* Cs$_{3}$AuO (Pm$\bar{3}$m, cubic): r2SCAN+rVV10 average volume per atom 37.2 Å^3/atom [experiment: Cs3AuO (P63/mmc): volume 37.49 Å³/atom (diffraction)]
* FePdH (R3m, rhombohedral): DFT-r2SCAN enthalpy of formation 0.03 eV atom⁻¹
* ZnAl$_{3}$HfN$_{5}$ (P3m1, trigonal): DFT-r2SCAN enthalpy of formation -1.43 eV atom⁻¹
* TaNbO$_{4}$Br$_{2}$ (Cm, monoclinic): DFT-r2SCAN conduction-band effective mass 0.67 mₑ
* PbLuCuSe$_{2}$S (Cmcm, orthorhombic): DFT-r2SCAN enthalpy of formation -1.19 eV atom⁻¹
* CaSnGeO$_{5}$ (C2/c, monoclinic): a calculation of effective masses (r2SCAN on HSE06's structure, without spin-orbit coupling) avg. m$_{h}$* 3.68 mₑ, conduction-band density of states effective mass 0.36 mₑ, electron effective mass in the lightest direction 0.35 mₑ, m*$_{e}$ along the heaviest axis 0.38 mₑ, vertical energy gap from the conduction band edge to the next band up 2.78 eV, m*$_{DOS}$,h 9.14 mₑ
* AlPaWO$_{7}$ (R3m, rhombohedral): DFT-r2SCAN enthalpy of formation -2.99 eV atom⁻¹
* AgC4N3 (Ima2): DFT-r2SCAN ε(0) 5.6
* Sc(SCN)S (Pmmn): r2SCAN, of the electrons alone, at long wavelengths linear birefringence 0.240, real part of the refractive index 2.092
* NaLi$_{3}$PdH$_{4}$ (P$\bar{4}$3m, cubic): DFT-r2SCAN net magnetic moment μ 0.00 μB/atom
* Sr(PF$_{6}$)Cl (Pnma, orthorhombic): DFT-r2SCAN net magnetic moment μ 0.00 μB/atom
* TlIn$_{3}$Br$_{4}$ (Pmmn, orthorhombic): DFT-r2SCAN electronic dielectric permittivity ε$_{el}$ (r2SCAN meta-GGA) 6.59
* Sr2BiNbO6 (R3): DFT-r2SCAN enthalpy of formation -2.66 eV atom⁻¹
* MgZnSi (P4/nmm, tetragonal): DFT-r2SCAN average volume per atom 17.3 Å^3/atom
* Zr$_{2}$Zn (I4/mmm, tetragonal): DFT-r2SCAN r2SCAN resistivity of a square wire of width 8 nm at 300 K 58.2 μΩ-cm
* RbBiTi$_{2}$O$_{6}$ (Amm2, orthorhombic): DFT-r2SCAN enthalpy of formation -2.66 eV atom⁻¹